Simulation summary

1. hexagonal NaCl (P6_3/mmc): PBEsol calculated bandgap 4.73 eV; vs measured: NaCl (Fm-3m): band gap = 8.75 eV (at an uncertain temperature)
2. rhombohedral NbCu3Se3S (R3m): r²SCAN electron band mass 1.10 m_0
3. orthorhombic WTa5C6 (Cmmm), under uniaxial strain of -1.5% in the [001] direction: PBE calculated bandgap 0.00 eV
4. Mg3CdZn2Se6 (P3m1): PET-OMat-S (machine-learned potential) (remark: without LO-TO splitting) highest Γ-point phonon frequency 311 cm^-1
5. ScBa2Cu3O7 (Pmmm): rSCAN volume per atom 12.7 Å³/atom
6. Rb5Ag3 (P3m1): PET-OMAD-S (machine-learned potential) ΔHf 0.19 eV per atom
7. hcp Cu (P63/mmc), +2.4% biaxial strain in the (11-20) plane: GFN1-xTB (tight binding) (remark: without LO-TO splitting) highest Γ-point phonon frequency 131 cm^-1
8. Ga3TeSeS, isolated sheet: rSCAN conduction band minimum below the vacuum level 3.78 eV
9. orthorhombic ZrHf3Se8 (Cmmm): SevenNet-l3i5 (machine-learned potential) ΔHf -1.06 eV per atom
10. gamma-P3N5 (Imm2), ε_biax = +2.4% in the (001) plane: revTPSS mh* (harmonic average over directions) 0.948 m_0
11. W4MnFeB4 (P4/m): SevenNet-l3i5 (machine-learned potential) wavenumber of the lowest-lying optical phonon at the Brillouin zone centre (negative if imaginary) 99.52 cm^-1
12. rhombohedral InPO3 (R3m): r²SCAN mh* (harmonic average over directions) 1.012 m_0